First-principles data

S6 Se3 Te1 Zn10 (P1, triclinic) | PET-OMat-S+D3(BJ) (machine-learned potential) | V/N: 21.2 Å^3/atom
Cd1 Cl4 Na2 (Pbam, orthorhombic) | PBEsol | cell length a: 6.984 Å | cell length b: 11.83 Å | length of lattice vector c: 3.919 Å | ρ: 3.079 g/cm3 | mean nearest-neighbour (NN) spacing: 2.664 Å | average distance d_avg from Cd to the 6 nearest atoms: 2.631 Å
Au2 In2 Sb1 Sn1 (Amm2, orthorhombic) | SCAN (remark: doubtful: it includes the strain energy of another functional's geometry) | ΔE_mix vs. Amm2 AuInSn and Amm2 AuInSb: 9.293 meV per atom
Ba1 Hg1 O2 (R-3m, rhombohedral) | MACE-MPA-0+D3(BJ) (machine-learned potential) | V/N: 24.2 Å^3/atom [observed: Ba1 Hg1 O2 (P6322): volume 20.59 Å³/atom (diffraction)]
rock-salt indium monotelluride, (001) facet, d_slab = 18.9 Å | PBE | electron work function: 4.41 eV
indium antimonide (InSb), (110) facet, d_slab = 13.8 Å | PBE (remark: doubtful: it includes the strain energy of another functional's geometry) | E_surf: 0.35 J/m^2
O5 Sb1 Ta1 (Cc, monoclinic) | mBJ | hole eff. mass (directional harmonic avg.): 4.275 m_0
ordered InP0.5As0.5 (P-4m2, tetragonal) | r2SCAN | elastic stiffness coefficient c44: 41.73 GPa | Poisson's ratio from the Hill-averaged bulk and shear moduli: 0.285 | polycrystalline longitudinal elastic wave velocity vl: 4.515 km/s | shear sound speed (polycrystalline): 2.474 km/s | Debye temperature from elastic wave velocities: 273.4 K
La1 Nb2 O8 Y1 (C2, monoclinic) | MACE-MPA-0 (machine-learned potential) | formation energy per atom: -3.27 eV per atom
Nb1 Sc1 Si2 Te8 (Cm, monoclinic) | PET-OMAD-S (machine-learned potential) | bulk elastic modulus: 30 GPa
Al4 Cu1 Pt1 (I422, tetragonal), Cd(Al), substituted fraction x = 1/16 | PBE | density of states within about 0.4 eV of the Fermi energy: 0.373 states/eV per atom
Cr1 Na1 Se2 (R-3m, rhombohedral), Ti(Cr), substituted fraction x = 1/7 | PBE | calculated width of the largest electronic gap close to EF: 0.749 eV | calculated occupied-unoccupied gap: 0.085 eV
TiFe (Pm-3m), Pt substituting for Fe, 1 in 16 | PBEsol (remark: doubtful) | density of states within about 0.4 eV of the Fermi energy: 0.520 states/eV per atom
Pt3TeSSe4, sheet | WC | calculated energy band gap: 1.06 eV
BiGaO3 (C2/m), (001) surface, 13.8 Å film | HSE06@PBE | VBM depth below vacuum: 6.12 eV
HfTi2TaSi8 (Pm), neutral Ti-on-Si antisite (site 6 of 8), 24-atom cell | PBEsol | density of states within about 0.4 eV of the Fermi energy: 0.389 states/eV per atom